Computed values

[PET-OMat-S (machine-learned potential)] IrAuCu2 (R3m): V/N = 14.2 Å³/atom
[AM05] SrSbAs (P3m1): ΔHf = -0.58 eV/atom
[BLYP] CaO2 (Pna21), (001) plane strained biaxially by -3%: strain-induced change in total energy = 11.66 meV per atom, avg. in-plane stress (+ = tension) = -4.768 GPa
[HSE06] InAl3PSb3 (Pmm2): frequency of the lowest Γ-point optical mode (negative values denote imaginary frequencies) = 45.81 1/cm
[PET-OMat-S (machine-learned potential)] Sn2GeSi (Pmm2): ΔHf = 0.12 eV/atom
[r²SCAN] chalcopyrite MgGeAs2: ΔHf = -0.36 eV/atom
[LDA] MoPtSe4 (P-6m2): density of states within about 0.2 eV of the Fermi energy = 0.518 states/eV per atom
[PBEsol+D3(BJ)] Ag2CdPbSe2Te2 (Fmm2): computed energy gap = 0.00 eV
[rMS-RPBEl] AgSn2 (R-3m) (remark: doubtful: it includes the strain energy of another functional's geometry): ΔHf = 0.00 eV/atom
[PET-OMat-S (machine-learned potential)] MgPrZn (P-62m): G_Hill = 15.95 GPa, polycrystalline Young's modulus (Hill) = 42.89 GPa, elastic tensor component C11 = 61.05 GPa, elastic tensor component C12 = 33.94 GPa, elastic tensor component C13 = 41.22 GPa, elastic tensor component C33 = 58.52 GPa
[M06-SX] Nb2MoZn (P4/mmm): computed energy gap = 0.00 eV
[PET-OMAD-S+D3(BJ) (machine-learned potential)] InN (F-43m): V/N = 15.2 Å³/atom; vs lab value: InN (P63mc): volume 15.39 Å³/atom (diffraction)
[PET-OMat-S (machine-learned potential)] B2 MoAl: V/N = 15.2 Å³/atom
[GGA-PBEsol] VNbC2 (P-6m2) (remark: without LO-TO splitting): ω_max(Γ) = 773 1/cm
[LDA] Cs2Sr2PBi (P4mm): V/N = 40.6 Å³/atom
[Stillinger-Weber (force field)] sphalerite ZnSe, ε_[110] = -0.5%, uniaxial: V/N = 22.7 Å³/atom; vs lab value: unstrained ZnSe (F-43m): volume 22.55 Å³/atom (diffraction)
[HSE06] MgMnC2O6 (R-3), (10-10) plane strained biaxially by -1%: V/N = 9.7 Å³/atom
[HISS] In3Te4 (R-3m), (0001) plane strained biaxially by +0.5%: computed energy gap = 0.00 eV
[LMBJ] HfGeO4 (I-4m2): electron effective mass m* = 0.65 mₑ
[LDA] TiGe (Immm): density of states within about 0.2 eV of the Fermi energy = 0.850 states/eV per atom
[r²SCAN] Li2NaTaS4 (P-42m), (001) plane strained biaxially by +1.5%: frequency of the lowest Γ-point optical mode (negative values denote imaginary frequencies) = 64.94 1/cm, mean high-frequency relative permittivity = 2.582, long-wavelength refractive index n∞ averaged over polarisation directions = 1.607, birefringence Δn (ne − no) = -0.082
[HSE06] Au2In2SnSb (R3m): V/N = 24.8 Å³/atom
[LC-ωPBE+SOC] monoclinic BaCO3: computed minimum direct band gap = 12.07 eV
[r²SCAN] V8MoWAl2 (I4/mmm): V/N = 13.9 Å³/atom
[r²SCAN] Ta3RuVN5 (P3m1): ΔHf = -0.83 eV/atom
[GGA-PBEsol] LaNi5Al2 (I4/mmm): density of states within about 0.2 eV of the Fermi energy = 0.420 states/eV per atom, G_Hill = 44.55 GPa, polycrystalline Young's modulus (Hill) = 120.1 GPa, elastic tensor component C11 = 210.0 GPa, elastic tensor component C12 = 77.37 GPa, elastic tensor component C13 = 110.0 GPa
[r²SCAN] Cu2CdGeS2Te2 (Fmm2): a = 8.240 angstrom, lattice parameter b = 8.284 angstrom, lattice parameter c = 11.23 angstrom, density = 5.471 g/cm3, mean distance to the closest neighbouring atom = 2.416 angstrom
[PBE0] zinc-blende CdSe (F-43m), ε_[110] = +3%, uniaxial: V/N = 29.1 Å³/atom; vs lab value: unstrained CdSe (P63mc): volume 28.05 Å³/atom (diffraction)
[MACE-MPA-0 (machine-learned potential)] MgCdCuInSe4 (Cm): ΔHf = -0.67 eV/atom
[HSE06] Zr2AlC (R-3m): density of states within about 0.2 eV of the Fermi energy = 0.258 states/eV per atom, average vF = 6.457 10⁵ m/s
[SevenNet-0 (machine-learned potential)] Ti2Pt2GeSi (R3m), ε_[0001] = -0.75%, uniaxial: strain-induced change in total energy = 0.197 meV per atom, axial stress under uniaxial loading (tensile positive) = -0.413 GPa
[r²SCAN] Cr2FeAl (Pmmm), (001) plane strained biaxially by +2.4%: frequency of the lowest Γ-point optical mode (negative values denote imaginary frequencies) = 130.9 1/cm